Li<sub>8</sub>HfO<sub>6</sub> (space group R-3) was studied in HSE06@PBE, where its calculated E<sub>gap</sub> equals 7.33 eV.
Measurements on GaAs (phase not stated) find a band gap of 1.4 eV (n+ layer, rounded value). wurtzite GaAs was studied in SCAN, where its calculated E<sub>gap</sub> equals 0.75 eV.
ordered CdS<sub>0.5</sub>Se<sub>0.5</sub> (space group Cm) was studied in HSE06@PBE (remark: doubtful: the k-mesh, or the interpolation on it, may be too coarse), where its calculated E<sub>gap</sub> equals 1.53 eV.
As measured, GaTe0.5Se0.5 (alloy, monoclinic, C2/m) has a band gap of 1.8 eV (nanostructure, photoluminescence). ordered GaTe<sub>0.5</sub>Se<sub>0.5</sub> (space group P6<sub>3</sub>mc) (under biaxial strain of +3% in the (0001) plane) was studied in r2SCAN+rVV10, where its calculated E<sub>gap</sub> equals 0.53 eV.
ordered ScTa<sub>0.5</sub>Nb<sub>0.5</sub>O<sub>4</sub> (space group P2) (applied [010]–[100] shear of +6.75%) was studied in r²SCAN, where its calculated E<sub>gap</sub> equals 4.20 eV.
Sr<sub>2</sub>AsF (space group P4/mmm) (under biaxial strain of -2% in the (001) plane) was studied in LDA, where its calculated E<sub>gap</sub> equals 0.00 eV.
A sheet of Bi4S3Te3 (+2.4% biaxial strain in its plane) was studied in HSE06, where its calculated E<sub>gap</sub> equals 0.88 eV.
ordered InAl<sub>0.5</sub>Ga<sub>0.5</sub>O<sub>3</sub> (space group R3) ((0001)-plane biaxial strain: -3%, cell clamped out of plane) was studied in mBJ, where its calculated E<sub>gap</sub> equals 4.24 eV.
ZrSn<sub>3</sub>Se<sub>5</sub>Te<sub>3</sub> (space group P3m1) (in the unit cell of ZrPt<sub>3</sub>Se<sub>5</sub>Te<sub>3</sub>) was studied in LDA, where its calculated E<sub>gap</sub> equals 0.00 eV.
In the lab, LiNbO3 (R3c) shows an optical gap of 3.85 eV (single crystal, congruent composition, absorption edge at 322 nm). Within HSE06@PBE, paraelectric LiNbO<sub>3</sub> is found to have a calculated E<sub>gap</sub> of 4.45 eV.
Within TPSS, NaBiSSe (space group I41md) (-1% biaxial strain in the (110) plane) (remark: doubtful: the k-points may have missed a band edge, or a crossing of bands) is found to have a calculated E<sub>gap</sub> of 0.81 eV.
Experiment gives SbNbO4 (Pna21) a band gap of 3.1 eV (powder, diffuse reflectance). SbNbO<sub>4</sub> (space group P-1) was studied in r2SCAN+D3(BJ)-ATM, where its calculated E<sub>gap</sub> equals 2.53 eV.